Q: What does PET-OMat-S (machine-learned potential) give for BaCu₂P₄ [I4/mmm]?
A: The volume is 19.3 Å³/atom.

Q: What does r²SCAN+D3(BJ) give for Zr₃SeS₅ [R3] (remark: without LO-TO splitting)?
A: The top optical phonon is 324 cm-1.

Task: estimate the r²SCAN result for Nb2TaVC4 [R-3m].
Answer: volume 10.7 Å³/atom

Q: What does HISS give for Mo₂P₃ [P6̄m2]?
A: The density of states within about 0.2 eV of the Fermi level is 0.139 states/eV per atom.

Q: What does r²SCAN give for Ag₂CdHfS₂Te₂ [Fmm2] (remark: doubtful)?
A: The mean electron mass is 0.72 m_e.

Q: What does HSE give for NaPtPS4 [I4/mcm] (at 0.5 GPa)?
A: The calculated smallest direct gap is 2.859 eV.

Task: estimate the LDA result for RuGa₂ [Fddd].
Answer: calculated smallest direct gap 0.929 eV

Task: estimate the PET-OMAD-S (machine-learned potential) result for TiNb₅Al₂C₄ [P3m1].
Answer: elastic constant C44 134.2 GPa, Poisson's ratio (Hill average) 0.235, longitudinal speed of sound in a polycrystal 7.079 km/s, transverse speed of sound in a polycrystal 4.167 km/s and elastic Debye temperature 582.3 K

Q: What does r²SCAN give for CaGa₂P₂O₇ [R32]?
A: The density is 3.323 g/cm³, the mean distance to the nearest neighbour is 1.729 Å, the lattice constant a is 5.030 Å, the lattice constant c is 24.18 Å and the mean distance from the P site to its 3 nearest neighbours is 1.637 Å.

Task: estimate the GFN1-xTB (tight binding) result for BeCu₂Br₄ [I4̄2m].
Answer: volume 25.4 Å³/atom

Task: estimate the GGA-PBEsol result for WC-type NbN [P6̄m2] (external pressure of 7.5 GPa) (remark: without LO-TO splitting).
Answer: top optical phonon 574 cm-1

Q: What does SCAN give for FeAl [Pm3̄m]?
A: The volume is 11.6 Å³/atom.
In the lab, FeAl (Pm-3m) shows a volume of 12.32 Å³/atom (diffraction).

Task: estimate the PET-OMat-S+D3(BJ) (machine-learned potential) result for Cu₂ZnICl₃ [Cm].
Answer: energy of formation -0.78 eV/atom

Task: estimate the PET-OMAD-S (machine-learned potential) result for Cd₂AsBr [I4̄2d] (remark: without LO-TO splitting).
Answer: top optical phonon 246 cm-1

Q: What does PET-OMAD-S+D3(BJ) (machine-learned potential) give for HgCd₃SeTe₃ [P3m1]?
A: The shear modulus (Hill average) is 11.53 GPa, the Young's modulus (Hill average) is 31.99 GPa, the elastic constant C11 is 63.79 GPa, the elastic constant C12 is 45.01 GPa, the elastic constant C13 is 32.42 GPa and the elastic constant C33 is 79.63 GPa.

Q: What does r²SCAN give for Rb₂ThAu₂Se₄ [C2/m] (remark: doubtful)?
A: The mean electronic relative permittivity is 6.149 and the long-wavelength refractive index (mean over directions) is 2.480.

Q: What does LDA give for NbB₄ [P6₃/mmc]?
A: The density of states within about 0.2 eV of the Fermi level is 0.303 states/eV per atom.

Task: estimate the r²SCAN result for KIn₂Cu₃P₂ [R3̄m].
Answer: density 5.313 g/cm³, mean distance to the nearest neighbour 2.572 Å, lattice constant a 5.582 Å, lattice constant c 18.11 Å and mean distance from the In site to its 14 nearest neighbours 3.241 Å

Task: estimate the PBEsol+D3(BJ) result for CdHg₃SeTe₃ [Amm2].
Answer: bulk modulus 49 GPa

Task: estimate the r²SCAN+D3(BJ) result for CuF₃ [C2/m] (under biaxial strain of -2.4% in the (001) plane, other dimensions fixed) (remark: without LO-TO splitting).
Answer: top optical phonon 533 cm-1

Task: estimate the LDA result for CaMn2P2 [P-3m1] (-0.75% uniaxial strain along [0001]).
Answer: density of states within about 0.2 eV of the Fermi level 0.740 states/eV per atom, spin polarisation near the Fermi level 9.76 % and largest spin moment on one atom 1.945 μB
Experimentally, CaMn2P2 (P-3m1) has an ordered moment of 4.2 μB (for Mn, give or take 0.5, at a low temperature, by neutron diffraction, on a single crystal).

Q: What does rev-vdW-DF2 give for SiP [R3m] (under uniaxial strain of +2% in the [11̄00] direction)?
A: The mean transverse strain is -0.467 %.

Task: estimate the GGA-PBEsol result for In₄P₂BiSb [P4̄m2].
Answer: lowest optical phonon at the zone centre (negative if imaginary) 26.06 cm⁻¹

Q: What does GGA-PBEsol give for ZrO2 [P42/nmc] (at 5 GPa)?
A: The volume is 10.8 Å³/atom.
Measurements on ZrO2 (P42/nmc) at ambient pressure find a volume of 11.13 Å³/atom (diffraction).

Q: What does r²SCAN give for half-Heusler NbIrGe?
A: The volume is 17.9 Å³/atom.
Experimentally, NbIrGe (Pnma) has a volume of 15.52 Å³/atom (diffraction).

Q: What does MS1 give for BiNbO₄ [I4₁/amd]?
A: The volume is 15.8 Å³/atom.
Experimentally, BiNbO4 (P-1) has a volume of 13.55 Å³/atom (diffraction).

Q: What does r²SCAN give for Sr₄SbCl₅ [Immm] (lattice fixed to that of Ba₄SbCl₅)?
A: The calculated smallest direct gap is 1.932 eV.

Q: What does r²SCAN give for In₂Ni₂Te [P6̄m2]?
A: The density of states within about 0.2 eV of the Fermi level is 0.536 states/eV per atom, the spin polarisation near the Fermi level is -17.24 %, the shear modulus (Hill average) is 23.24 GPa, the Young's modulus (Hill average) is 63.91 GPa, the elastic constant C11 is 134.2 GPa and the elastic constant C12 is 70.50 GPa.

Task: estimate the PET-OMat-S (machine-learned potential) result for CsRbAu2Te2Se4 [C2].
Answer: shear modulus (Hill average) 5.30 GPa, Young's modulus (Hill average) 13.55 GPa, highest zone-centre vibration of the computed cell 222.7 cm⁻¹, energy of mixing from CsAuTeSe2 and RbAuTeSe2 in the C2/c structure 2.023 meV/atom, Poisson's ratio (Hill average) 0.277 and longitudinal speed of sound in a polycrystal 1.756 km/s

Task: estimate the TPSS result for Ga₃AlAsSb₃ [Pmm2].
Answer: volume 27.8 Å³/atom

Task: estimate the LDA result for CaBaTi2O6 [Amm2].
Answer: mean electron mass 0.67 m_e

Q: What does HSE06+D3(BJ) give for Sc₂Si [P3̄m1]?
A: The lowest optical phonon at the zone centre (negative if imaginary) is 188.1 cm⁻¹.